Within MACE-MPA-0 (machine-learned potential), NaBa3BiO6 (R-3c) (+2% uniaxial strain along [1-100], other dimensions held) is found to have an E_strained − E_unstrained of 2.513 meV atom⁻¹ and a uniaxial stress (+ tensile, − compressive) of 2.196 GPa.

WMo (C2/m) (uniaxially strained by +1% along [010]) was studied in EAM (force field), where its volume equals 15.9 Å³ per atom.

SbTiO3 (P4mm) was studied in DFT-PBEsol, where its density of states within about 0.2 eV of the Fermi energy equals 0.354 states/eV per atom, its spin polarization ratio near the Fermi energy equals 56.64 % and its largest local spin magnetic moment μ_spin equals 0.473 μB.

Within optB88-vdW, MoW3S8 (Imm2) (+0.8% biaxial strain parallel to (001)) is found to have a hole effective mass (harmonic mean over directions) of 0.665 mₑ.

When AlN (P63mc) is measured, the volume is 10.43 Å³/atom (diffraction). rock-salt aluminium nitride was studied in DFT-PBEsol, where its volume equals 8.3 Å³ per atom.

Within rev-vdW-DF2, ZrH4 (C2/c) is found to have a smallest separation between any zirconium atom and another atom of 1.852 angstrom.

Within DFT-PBE, MgZn3SnO6 (R3m) (uniaxial strain ∥ [1-100]: +1%, transverse dimensions constant) is found to have a mean NN distance of 2.031 angstrom, a shortest Zn nearest-neighbour distance of 2.018 angstrom and a largest Zn–ligand distance in the first coordination shell of 2.286 angstrom.

Within DFT (LDA), WAsI (P-6m2) (external pressure of 4 GPa) is found to have a volume of 19.9 Å³ per atom.